Benchmark for C10H6F2N4 (P-1)

Volume. Calculations give 11.17 Å³/atom with BEEF-vdW, 9.9 Å³/atom with r²SCAN+rVV10, 10.14 Å³/atom with r²SCAN+D4, 10.45 Å³/atom with HSE06+D3 and 10.08 Å³/atom with rVV10. Measurements give 10.78 Å³/atom (293 K, diffraction).